DFT results

According to rev-vdW-DF2, TaMo3S4Se4 in P3m1 (+2% biaxial strain in the (0001) plane) has a volume of 20.1 Å³ per atom.

According to GGA-PBEsol, cinnabar-type mercury telluride has a volume of 29.9 Å³ per atom. In the lab, HgTe (F-43m) shows a volume of 33.85 Å³/atom (diffraction).